{"compound": "FePdPt3", "space_group": "Cm", "method": "PBEsol+DMFT", "long-time d-shell moment in the paramagnet (maximum over sites) [μ_B]": 2.863, "max. d-shell μ_inst [μ_B]": 3.010}
{"compound": "CsLiTeCl6", "space_group": "P312", "system": "neutral Cs interstitial, 27-atom cell, from the pure elements", "method": "MACE-MPA-0+D3(BJ) (machine-learned potential)", "formation energy [eV]": -2.52}
{"compound": "Ge6Nb2Ta", "space_group": "C222", "method": "r2SCAN+SOC", "average volume per atom [Å³ per atom]": 16.1}
{"compound": "Fe2La2O3S2", "space_group": "I4/mmm", "method": "r2SCAN", "near-Fermi-level density of states (DOS, window half-width ≈ 0.2 eV) [states/eV per atom]": 0.251, "spin polarisation near the Fermi level [%]": -99.79, "maximum spin magnetic moment on a single atom [μ_B]": 3.437, "lab value": "ordered moment 3.3 μB (anti-Sr2MnO2Mn2Sb2 type, tetragonal, for Fe, 1.8 K, neutron powder diffraction)"}
{"compound": "As2Mg2Y(10-11) slab", "space_group": "P-3m1", "system": "13.1 Å slab", "method": "LDA", "remark": "doubtful: it includes the strain energy of another functional's geometry", "surface energy [J/m2]": 0.75}
{"compound": "CaNiSb2", "space_group": "P4/nmm", "system": "neutral Ca vacancy defect, pure-element reservoirs, 32-atom supercell", "method": "BLYP", "remark": "doubtful: it includes the strain energy of another functional's geometry", "formation energy [eV]": 2.43}
{"compound": "ordered Cs0.4Li0.6I(010) slab", "space_group": "C2/m", "system": "9.3 Å slab", "method": "HSE06", "average nearest-neighbour interatomic distance [Å]": 2.947, "slab thickness d between the centres of the outermost atoms [Å]": 8.421, "shortest interatomic distance d_min [Å]": 2.631}
{"compound": "Y2RhAl4Ge2", "space_group": "I4/mmm", "method": "PET-OMat-S (machine-learned potential)", "formation energy per atom [eV atom⁻¹]": -0.77}
{"compound": "PdSrTe3Zr", "space_group": "P2_1/m", "method": "PBE0", "remark": "doubtful", "calculated maximum bandgap in the neighbourhood of the Fermi energy [eV]": 0.434, "calculated HOMO-LUMO energy gap ΔE_HL [eV]": 0.434}
{"compound": "BiLi4Rb2Sb", "space_group": "Pmm2", "method": "PBEsol", "lattice parameter a [Å]": 4.807, "b-axis length [Å]": 7.303, "lattice parameter c [Å]": 6.729}
{"compound": "Al2Ga3N6Sc", "space_group": "P-4m2", "method": "DSH", "calculated maximum bandgap in the neighbourhood of the Fermi energy [eV]": 4.203, "calculated HOMO-LUMO energy gap ΔE_HL [eV]": 4.203}
{"compound": "Ta3W2Mo3", "space_group": "Immm", "system": "(010) surface, 4.5 Å film", "method": "PET-OMAD-S (machine-learned potential)", "surface energy [J/m2]": 3.01}